DFT results

skutterudite iridium triantimonide, (111) biaxial strain, ε = -0.8% | PET-MAD-S 1.6 (machine-learned potential) | volume 25 Å³/atom [experiment: unstrained IrSb3 (Im-3): volume 24.73 Å³/atom (diffraction)]
D03 Mg3Y | PET-OMAD-S (machine-learned potential) | volume 24 Å³/atom